First-principles data

crystal	symmetry	system	measured	functional	remark	result
ScGaO₃	C2/m	-	-	GGA-PBE	-	mean Sc-site bond distance (CN = 6) 2.149 Å
EuGeN₂	P3m1	-	-	GGA-PBE	-	D_calc 6.488 g/cm3; mean NN distance 2.015 Å; lattice constant a 3.553 Å; unit-cell parameter c 5.912 Å; mean Ge-site bond distance (CN = 4) 2.051 Å
MgZnV2F10	C2	-	-	LAK	-	magnetic moment per atom 0.3 μ_B/atom
LiGa3	Pm-3m	on the lattice of LuGa3	-	WC	doubtful	mean carrier speed at the Fermi energy 11.21 10⁵ m/s
GeSc₂Te₄	-	ultrathin sheet, +2.4% uniaxial strain along a shortest lattice vector, other dimensions held	-	WC	-	hole effective mass (harmonic mean over directions) 0.229 mₑ
NiCuAl	Cm	+2.4% uniaxial strain along [001]	-	EAM (force field)	doubtful: it relaxed to a cell whose proportions differ from the given one's by over 8%	E_strain 0.913 meV per atom; uniaxial normal stress (compression negative) 0.880 GPa
VPtS₄	P2/m	-	-	DFT-LDA	-	formation energy -0.8 eV atom⁻¹
NiCoB₂	Pmn2₁	-	-	AM05	-	near-Fermi-level density of states (DOS, window half-width ≈ 0.2 eV) 0.464 states/eV per atom
Al₂ZrO₅	Cmcm	+2% biaxial strain in the (001) plane	-	GGA-PBEsol	doubtful	average electron effective mass 4.74 mₑ
WMoS₄	P6̄m2	+1% biaxial strain in the (0001) plane	unstrained WMoS4 (alloy, P63/mmc): band gap = 1.4 eV (photoluminescence at ambient conditions)	DFT-LDA	-	computed bandgap 0.7 eV
TiSiC2	P3m1	-	-	DFT-LDA	-	hole effective mass (harmonic mean over directions) 0.710 mₑ
zinc-blende copper(I) chloride	F4̄3m	-	highest zone-centre phonon = 173 cm⁻¹ (single crystal, 80 K, Raman)	MACE-MPA-0 (machine-learned potential)	without LO-TO splitting	top zone-centre optical mode 143 cm⁻¹
Ni2Cu5	C2/m	-	-	WC	-	near-Fermi-level density of states (DOS, window half-width ≈ 0.2 eV) 0.586 states/eV per atom
rock-salt indium phosphide	-	-	InP (F-43m): Poisson's ratio = 0.36, transverse speed of sound = 3.1 km/s, Debye temperature = 425 K; InP (zincblende, F-43m): longitudinal speed of sound = 5.13 km/s (300 K)	GGA-PBEsol	-	elastic modulus C44 28.33 GPa; VRH Poisson's ratio 0.302; longitudinal wave speed c_L in a polycrystal 4.790 km/s; aggregate shear-wave velocity V_S 2.549 km/s; Debye temperature Θ_D from the average sound velocity 310.7 K
LiNbNCl	P6̄m2	+2.4% biaxial strain in the (0001) plane	-	GGA-PBE	-	near-Fermi-level density of states (DOS, window half-width ≈ 0.2 eV) 0.548 states/eV per atom
Ta2Nb2C2TeS	Pmm2	-	-	revPBE	-	near-Fermi-level density of states (DOS, window half-width ≈ 0.2 eV) 0.395 states/eV per atom
NaInV₂O₆	C2/c	-	-	PBE+U	-	mean atomic volume 16 Å³ per atom
Cs2Pb2Cl3I3	P-4m2	-	-	GGA-PBE	doubtful: it includes the strain energy of another functional's geometry	formation energy -1.3 eV atom⁻¹
tantalum iridium telluride	-	ultrathin sheet, -0.5% biaxial strain in its plane	-	GGA-PBEsol	-	E_strain 0.633 meV per atom; mean in-plane stress (σ_xx + σ_yy)/2 (negative in compression) -0.498 N/m
Li₄Cl₃Br	C2/m	-1.2% biaxial strain in the (010) plane	-	GGA-PBE	doubtful	hole effective mass (harmonic mean over directions) 1.152 mₑ
Al₂ScInN₄	R3m	-	-	GGA-PBE	-	computed bandgap 1.6 eV
TiNbCuAl5	P4/mmm	-	-	PET-MAD-S 1.6 (machine-learned potential)	-	mean atomic volume 15 Å³ per atom
SnSiO4	Fmmm	-	-	GGA-PBEsol	doubtful: it includes the strain energy of another functional's geometry	formation energy -2.0 eV atom⁻¹
fluorite-type iridium oxide	-	-	-	rSCAN	-	near-Fermi-level density of states (DOS, window half-width ≈ 0.2 eV) 0.448 states/eV per atom; mean carrier speed at the Fermi energy 4.713 10⁵ m/s